Simulation summary

formula & space group & case & measured & method & remark & result \\
\hline
scandium silver selenide (ScAgSe2) & P-3m1 & In_Sc, substituted fraction x = 1/9 & - & PBE0 & - & calculated widest gap in the density of states around EF 1.717 eV; calculated ε(lowest unoccupied) − ε(highest occupied) 1.717 eV \\
ilmenite-type MgSiO3 & - & Br_O, doped with 16.7% bromine & undoped MgSiO3 (enstatite, Pbca): band gap = 8.8 eV (300 K, normal-incidence specular reflectance) & HSE06 & - & calculated widest gap in the density of states around EF 1.516 eV; calculated ε(lowest unoccupied) − ε(highest occupied) 1.516 eV; cell spin magnetic moment 1 μ_B; maximum atom-resolved spin moment 0.124 μ_B \\
spinel Mg2SiO4 & - & Pt_Mg, substituted fraction x = 1/16 & undoped Mg2SiO4 (forsterite, Pnma): band gap = 8.7 eV (300 K, normal-incidence specular reflectance) & PBEsol & doubtful & calculated widest gap in the density of states around EF 1.446 eV \\
Sr2AlBiO6 & P21/c & neutral O vacancy (site 3 of 3), 40-atom cell & - & HSE06 & - & calculated widest gap in the density of states around EF 2.165 eV; calculated ε(lowest unoccupied) − ε(highest occupied) 2.165 eV \\
Rb2Cu2TiS4 & P42/mcm & Sb substituting for Ti, 1 in 4 & undoped Rb2Cu2TiS4 (P42/mcm): band gap = 2.19 eV (optical absorption) & PBEsol & doubtful & calculated widest gap in the density of states around EF 0.503 eV \\
Sr2TeI2 & P-3m1 & Se substituting for Te, 1 in 7 & - & DD-r2SCANH & - & calculated widest gap in the density of states around EF 4.594 eV; calculated ε(lowest unoccupied) − ε(highest occupied) 4.594 eV \\
M-fergusonite LuNbO4 & - & Pt_Lu, substituted fraction x = 1/4 & - & LDA & doubtful & calculated widest gap in the density of states around EF 0.831 eV \\
M-YTaO4 & - & Mn_Ta, substituted fraction x = 1/4 & undoped YTaO4 (C2/c): band gap = 5.0 eV (transmittance) & PBEsol+U & - & calculated widest gap in the density of states around EF 1.301 eV; calculated ε(lowest unoccupied) − ε(highest occupied) 1.301 eV \\